We ran r2SCAN meta-GGA on In4Sb3As (space group P-43m, cubic) and found that its polycrystalline shear modulus in the Voigt-Reuss-Hill approximation is 22.68 GPa, its Hill Young's modulus E_H is 58.46 GPa, its elastic tensor component C11 is 66.69 GPa, its elastic tensor component C12 is 35.88 GPa, its elastic tensor component C44 is 29.39 GPa and its Hill-averaged Poisson ratio is 0.289.
When cubic perovskite BTO is calculated with DFT-LDA, the formation energy from the elements is -3.51 eV per atom. In experiments on BaTiO3 (P4mm), the formation enthalpy is -1647 kJ/mol, or -3.414 eV/atom (298 K).
We ran EAM (force field) on Cu2Co3Ni3 (space group P4mm, tetragonal) and found that its atomic volume is 11.2 Å3/atom.
We ran DFT (PBEsol) on SrHg (space group Cmcm) (on the lattice of SrPb) and found that its mean nearest-neighbor separation is 3.203 Å and its Hg-site bond length averaged over the 9 nearest neighbours is 3.422 Å.
When CsKPdBr4 (space group Pmmm, orthorhombic) is calculated with HSE06 hybrid DFT, the calculated bandgap is 2.57 eV.
When Sr2Fe2OS2F2 (space group I4/mmm, tetragonal) (collinear AFM, moments changing sign from one (101) plane to the next) is calculated with LAK, the largest local magnetic moment (spin contribution) is 3.512 μB. In the lab, Sr2Fe2OS2F2 (I4/mmm) shows an ordered moment of 3.3 μB (for Fe, 12 K, neutron powder diffraction).
We ran DFT (PBE) on Ba2NbPbO6 (space group Amm2, orthorhombic) (remark: doubtful) and found that its D(E) averaged from about 0.2 eV below to about 0.2 eV above E_F is 0.058 states/eV per atom.
When BeHg2Zn2O5 (space group C2/m, monoclinic) is calculated with MACE-MPA-0 (machine-learned potential), the atomic volume is 13.3 Å3/atom.
When Ta3Al3C5 (space group P63/mmc, hexagonal) is calculated with r2SCAN meta-GGA, the D(E) averaged from about 0.4 eV below to about 0.4 eV above E_F is 0.243 states/eV per atom.
We ran PBE+D3(BJ) on β-indium monoselenide (at a pressure of 1.5 GPa) and found that its relative change in volume ΔV/V_0 is -4.562 %.
We ran SCAN on Cd3PSb (space group Cmme, orthorhombic) and found that its D(E) averaged from about 0.4 eV below to about 0.4 eV above E_F is 0.275 states/eV per atom.
When WAs (space group I41md, tetragonal) is calculated with DFT (PBE), the atomic volume is 16.5 Å3/atom.
We ran DFT (PBE) on Na2O (space group Fm-3m) and found that its lowest zone-centre optic mode frequency (negative when imaginary) is 232.7 1/cm, its mean clamped-ion dielectric constant is 3.257, its direction-averaged n(0) is 1.805 and its optical birefringence (extraordinary minus ordinary) is 0.000.
When Sn2S3Se (space group P3m1, trigonal) is calculated with PBE+D3(BJ), the m_e* is 0.34 m_e.
When a freestanding sheet of RbNbCl6 is calculated with DFT (PBEsol), the hole eff. mass (directional harmonic avg.) is 1.209 m_e.
When monoclinic zirconium dioxide (uniaxially strained by +2.4% along [100]) is calculated with HSE06@PBE, the calculated bandgap is 5.51 eV. Measurements on unstrained ZrO2 (P21/c) find a band gap of 5.5 eV.